formula; symmetry; system; theory; remark; result; experimental value
GaCuS2; Amm2; -; r²SCAN; -; formation energy -0.62 eV per atom; -
Cu8Ag6PtNi; Pm; +2.4% (010) biaxial strain; EAM (force field); -; volume 14.5 Å³ per atom; -
chalcopyrite AlAgTe2; -; +1.5% axial strain in the [100] direction; LDA; -; volume 29.0 Å³ per atom; unstrained AlAgTe2 (I-42d): volume = 29.31 Å³/atom (diffraction)
In5Bi3; I4/mcm; -; r²SCAN; -; volume 28.9 Å³ per atom; -
Y3AlO6; Cm; +1.2% biaxial strain in the (001) plane; PBEsol; -; "longest distance from Y to its first shell of neighbours 2.591 Å; strain normal to the (001) plane -0.620 %"; -
CdMg2PAs; P3m1; ε_biax = +2.4% in the (0001) plane, all other strains zero; SevenNet-l3i5 (machine-learned potential); -; lowest optical phonon at the zone centre (negative if imaginary) 45.50 cm⁻¹; -
ordered Na0.5Li0.5NbO3; R3; -; MACE-MPA-0 (machine-learned potential); -; lowest optical phonon at the zone centre (negative if imaginary) 129.3 cm⁻¹; -
In2CS; R3m; -; PBEsol; -; formation energy 0.26 eV per atom; -
ordered CuGa0.5Al0.5O2; P2/m; -; PBEsol; -; bulk modulus 174 GPa; -
1T-HfS2; P-3m1; -3% (0001) biaxial strain; GW (G0W0@PBE); -; calculated smallest direct gap 2.469 eV; -
4H-ZnS; -; initial space group P63mc; r²SCAN; -; volume 19.6 Å³ per atom; volume = 19.81 Å³/atom (4-layer polytype, diffraction)
TaBiSe4; Cm; -; PET-OMat-S (machine-learned potential); -; volume 29.8 Å³ per atom; -
Fe4Mn; R-3m; -; PBE; doubtful; density of states within about 0.2 eV of the Fermi level 1.699 states/eV per atom; -
WHfN2; P-6m2; P = 2 GPa; r²SCAN; -; volume 10.8 Å³ per atom; -
monoclinic CoGe; C2/m; +2.4% biaxial strain in the (001) plane, other dimensions held; PBE; -; calculated band gap 0.00 eV; unstrained CoGe (P213): band gap = 0 eV (metallic, no gap)
L12 Ni3Ge; Pm-3m; P = 6 GPa; PBE; -; mean Fermi velocity 1.656 10⁵ m/s; -